{"formula": "rocksalt TaC", "xc": "RPBE", "mean atomic volume [Å³/atom]": 11, "experiment": "volume 11.04 Å³/atom (diffraction)"}
{"formula": "rhombohedral Ti4WC5", "sg": "R-3m", "case": "+1% [0001] uniaxial strain", "xc": "SevenNet-0 (machine-learned potential)", "mean atomic volume [Å³/atom]": 10}
{"formula": "tetragonal LaYAl2O6", "sg": "I-42m", "xc": "PET-OMAD-S (machine-learned potential)", "mean atomic volume [Å³/atom]": 11}
{"formula": "smithsonite (ZnCO3)", "xc": "DFT (PBE)", "mean atomic volume [Å³/atom]": 10, "experiment": "volume 9.39 Å³/atom (diffraction)"}
{"formula": "monoclinic Cu2SnS3", "sg": "Cc", "case": "+1.2% equibiaxial strain in (001)", "xc": "DFT (r2SCAN)", "mean atomic volume [Å³/atom]": 20, "experiment": "unstrained Cu2SnS3 (Cc): volume 20.06 Å³/atom (293 K, diffraction)"}
{"formula": "orthorhombic ZrTaMn", "sg": "Imma", "case": "-2% equibiaxial strain in (010)", "xc": "PET-OMAD-S (machine-learned potential)", "mean atomic volume [Å³/atom]": 16}
{"formula": "rocksalt SnSe", "xc": "DFT (PBEsol)", "mean atomic volume [Å³/atom]": 26, "experiment": "volume 27.27 Å³/atom (diffraction)"}
{"formula": "orthorhombic CoCu2Al3", "sg": "Fmm2", "xc": "DFT (PBEsol)", "mean atomic volume [Å³/atom]": 13}
{"formula": "monoclinic ZnSiO3", "sg": "Cm", "case": "-2% equibiaxial strain in (001)", "xc": "DFT (PBEsol)", "mean atomic volume [Å³/atom]": 10, "experiment": "unstrained ZnSiO3 (C2/c): volume 11.05 Å³/atom (diffraction)"}
{"formula": "orthorhombic IrCu2Al3", "sg": "Cmmm", "xc": "DFT (r2SCAN)", "mean atomic volume [Å³/atom]": 13}
{"formula": "orthorhombic ZrGeO4", "sg": "Cmmm", "xc": "PET-OMAD-S (machine-learned potential)", "mean atomic volume [Å³/atom]": 11, "experiment": "ZrGeO4 (I41/a): volume 10.41 Å³/atom (diffraction)"}
{"formula": "rhombohedral SiGe", "sg": "R-3m", "xc": "DFT (PBEsol)", "mean atomic volume [Å³/atom]": 21}